DFT results

We ran GGA-PBEsol on palladium cobaltate delafossite and found that its cell volume per atom is 10 Å^3/atom.
When Au3O2 in R-3m, rhombohedral is calculated with LDA, the cell volume per atom is 15 Å^3/atom.
We ran HSE on CdY2PbO6 in R3 and found that its cell volume per atom is 14 Å^3/atom.
We ran GGA-PBEsol on BiCuAg in I4mm, tetragonal and found that its cell volume per atom is 19 Å^3/atom.
We ran GGA-PBEsol on In2SbBi in P-4m2 and found that its cell volume per atom is 36 Å^3/atom.
When Au3P2 in P-4m2, tetragonal is calculated with HSEsol, the cell volume per atom is 18 Å^3/atom.
In the lab, unstrained CaAl2O4 (P21/c) shows a volume of 12.76 Å³/atom (diffraction). When monocalcium aluminate in P2_1/m, monoclinic (under uniaxial strain of +1.2% in the [100] direction) is calculated with PET-OMat-S (machine-learned potential), the cell volume per atom is 11 Å^3/atom.
When In3Mg in Pm-3m, cubic is calculated with mBEEF, the cell volume per atom is 24 Å^3/atom.
As measured, unstrained SnS (Pnma) has a volume of 24.54 Å³/atom (diffraction). We ran LDA on herzenbergite (tin monosulfide) (+1.5% (001) biaxial strain) and found that its cell volume per atom is 23 Å^3/atom.
We ran SCAN+rVV10 on K3BiF6 in R3 and found that its cell volume per atom is 19 Å^3/atom.
We ran HSE on Ga3Al5O12 in P1, triclinic (remark: doubtful: the cell isn't fully relaxed) and found that its cell volume per atom is 9 Å^3/atom.
We ran r²SCAN on Cd2BeTe3 in P3m1, trigonal (-2.4% (0001) biaxial strain) and found that its cell volume per atom is 30 Å^3/atom.
When In5P2AsBi2 in R3m, rhombohedral is calculated with r²SCAN, the cell volume per atom is 31 Å^3/atom.
We ran BEEF-vdW on Ir3Fe in P4/mmm, tetragonal (+2.25% (001) biaxial strain) and found that its cell volume per atom is 14 Å^3/atom.
When Tl2MgSiTe4 in I-42m, tetragonal is calculated with AM05, the cell volume per atom is 31 Å^3/atom.
We ran CHGNet 0.3.0+D3(BJ) (machine-learned potential) on V2HfSrO8 in C2/m, monoclinic and found that its cell volume per atom is 15 Å^3/atom.
When Y2PTe in C2/m is calculated with vdW-DF3-opt1, the cell volume per atom is 25 Å^3/atom.
When Ge5C3 in I-42m, tetragonal is calculated with SCAN+rVV10, the cell volume per atom is 14 Å^3/atom.
We ran r²SCAN+D3(BJ) on SnRaLi2Se4 in I-42m, tetragonal and found that its cell volume per atom is 28 Å^3/atom.
When AlMoOCl4 in C2/m, monoclinic is calculated with rVV10 (remark: doubtful), the cell volume per atom is 22 Å^3/atom.
When Bi2SnAu3 in Fmmm, orthorhombic is calculated with GGA-PBEsol, the cell volume per atom is 24 Å^3/atom.
When Pt2AgB in P-3m1 is calculated with r²SCAN, the cell volume per atom is 14 Å^3/atom.
When SnPtS2Se2 in C2/m is calculated with vdW-DF3-opt2, the cell volume per atom is 23 Å^3/atom.
When TaCuAuAgTe4 in P222, orthorhombic is calculated with GGA-PBEsol, the cell volume per atom is 29 Å^3/atom.